Computed values

compound  space group  case  functional  V/N [Å3/atom]  experiment
AlOBr (aluminium oxybromide)  Pmmn  -  r²SCAN+rVV10  16.4  -
MgMnGe  P4/nmm  -  r²SCAN+rVV10  17.3  volume 17.21 Å³/atom (diffraction)
TeI₂Br  C2/m  -  optB86b-vdW  42.1  -
ScNiPH  P-6m2  -  DFT-r2SCAN  11.3  -
MgCdCl4  R-3m  -  optB86b-vdW  23.6  -
MgCrMoO₄  Imm2  -  DFT-HSE06  10.9  -
K₂ReNCl₄  P4mm  -  rev-vdW-DF2  25.2  -
LiBaUN₃  Cmcm  -  r²SCAN+rVV10  14.9  -
rock-salt tin(II) sulfide  -  -  optB86b-vdW  24.5  volume 24.39 Å³/atom (diffraction)
RbCu₂Si  R-3m  -  DFT-r2SCAN  22.9  -
LiCoNbSe₄  P3m1  -  DFT-r2SCAN  19.2  -
LiBF₄ (lithium fluoroborate)  I4₁/amd  -  DFT-PBEsol  9.9  LiBF4 (P3121): volume 12.67 Å³/atom (200 K, diffraction)
MgNi₆CuN₂  Fm-3m  -  DFT-r2SCAN  10.4  -
BiSiB₃O₈  P2₁/c  -  DFT (LDA)  9.6  -
chalcopyrite CuGaTe2  I-42d  -  DFT-r2SCAN  27.3  -
KHf3Bi5  R3m  -  r²SCAN+rVV10  33.9  -
gamma-ZrNiH₃  -  -  DFT-r2SCAN  7.9  -
L11 PtCu  R-3m  -  r²SCAN+rVV10  13.4  -
Ta₃O₇F  Pmmn  -  r²SCAN+rVV10  12.0  -
Hg2Ge2O5  C2  -  DFT-r2SCAN  17.3  -
BaPoO₃  P4/mbm  -  DFT-HSE06  16.9  -
AgSeS  P2/m  -  DFT-r2SCAN  21.9  -
CaYCd2  Fm-3m  -  DFT-r2SCAN  26.6  -
Na₂CaTiS₄  C2  -  r²SCAN+rVV10  20.3  -
CsLi₄Cl₅  Amm2  -  DFT-r2SCAN  23.4  -
BaTiO3  Cmc21  -  DFT-r2SCAN  13.0  BaTiO3 (R3m): volume 12.84 Å³/atom (diffraction)
LaBi3S6  Pmc21  -  r²SCAN+rVV10  25.1  -
LuPO₄ (lutetium orthophosphate)  Cmcm  -  DFT-r2SCAN  11.6  LuPO4 (I41/amd): volume 11.40 Å³/atom (diffraction)
Cs₂Nb₃TcO₁₂  R3m  non-spin-polarized  DFT-r2SCAN  16.0  -
KYS₂  R-3m  -  DFT-PBE  26.2  volume 25.54 Å³/atom (293 K, diffraction)
CaMn₂As₂  P-3m1  -  r²SCAN+rVV10  21.2  -
AlHSe  P3m1  -  DFT (LDA)  19.8  -